Computed values

Task: estimate the HSE06@PBE result for a freestanding sheet of Bi₂O₂ClBr (P2₁/m) (1L).
Answer: calculated band gap 3.5 eV

Task: estimate the DFT (LDA) result for Mg6CdHgF16 (C2/m).
Answer: calculated band gap 3.3 eV

Q: What does GW (G₀W₀@PBE) give for ordered AlAs₀.₅P₀.₅ (P4̄m2)?
A: The calculated band gap is 1.8 eV.

Task: estimate the DFT-r2SCAN result for alpha-cristobalite SiO₂.
Answer: calculated band gap 6.3 eV
When SiO2 (phase not stated) is measured, the band gap is 9.0 eV (300 K).

Q: What does GW (G₀W₀@PBE) give for NaH (Fm3̄m)?
A: The calculated band gap is 6.1 eV.

Q: What does PBE+D3 give for PbSb2O6-type CaSb₂O₆(112̄0) surface (P3̄1m) (thickness t = 10.5 Å)?
A: The calculated band gap is 1.9 eV.
Measurements on bulk CaSb2O6 (layered structure, P-31m) find a band gap of 3.6 eV.

Task: estimate the DFT-PBEsol result for anatase TiO₂(110) surface (I4₁/amd) (thickness t = 6.6 Å).
Answer: calculated band gap 2.2 eV
Experimentally, bulk TiO2 (I41/amd) has a band gap of 3.17 eV (powder, 295 K, diffuse reflectance).

Q: What does DFT-PBE give for ordered Ga₀.₂Al₀.₈As(100) surface (Imm2) (thickness t = 4.1 Å) (remark: doubtful: the k-points may have missed a band edge, or a crossing of bands)?
A: The calculated band gap is 1.9 eV.

Task: estimate the HSE06@PBE result for Mg3Zn2CdTe6 (P31m).
Answer: calculated band gap 2.2 eV

Q: What does DFT-PBEsol give for WC(101̄0) surface (P6₃/mmc) (thickness t = 12.6 Å)?
A: The calculated band gap is 0.0 eV.
In experiments on bulk WC (P-6m2), the band gap is 0 eV (a metal, no gap).

Task: estimate the GW (G₀W₀@PBE) result for zinc-blende GaAs (F4̄3m).
Answer: calculated band gap 0.9 eV
As measured, it has a band gap of 1.42 eV (cubic, direct).

Q: What does DFT (LDA) give for CrS₂(110) surface (I4̄2d) (thickness t = 9.0 Å)?
A: The calculated band gap is 0.0 eV.

Q: What does HSE06+D3(BJ) give for WNbS₂Te₂ (Pm)?
A: The calculated band gap is 0.0 eV.

Q: What does HSE06@PBE give for a freestanding sheet of In₆Te₃Se₂S?
A: The calculated band gap is 2.0 eV.

Task: estimate the DFT (LDA) result for a freestanding sheet of 2H-WSSe (number of layers: 2).
Answer: calculated band gap 1.0 eV
Experimentally, WSSe (P3m1) has an optical gap of 1.84 eV (film, 1 layer, photoluminescence band centre).

Q: What does HSEsol give for SnCs₂Cl₆(111) surface (Fm3̄m) (thickness t = 17.3 Å)?
A: The calculated band gap is 4.0 eV.
In experiments on bulk SnCs2Cl6 (vacancy-ordered double perovskite, Fm-3m), the band gap is 3.9 eV.